First-principles data

## Sn₃TiO₅ [Pmc2₁, orthorhombic]
DFT-r2SCAN results
cell volume per atom: 15.6 A^3/atom

## chromium orthoborate (CrBO₃) [Pnma, orthorhombic]
r2SCAN+U results
cell volume per atom: 8.9 A^3/atom
expt.: CrBO3 (R-3c): volume 8.59 Å³/atom (diffraction)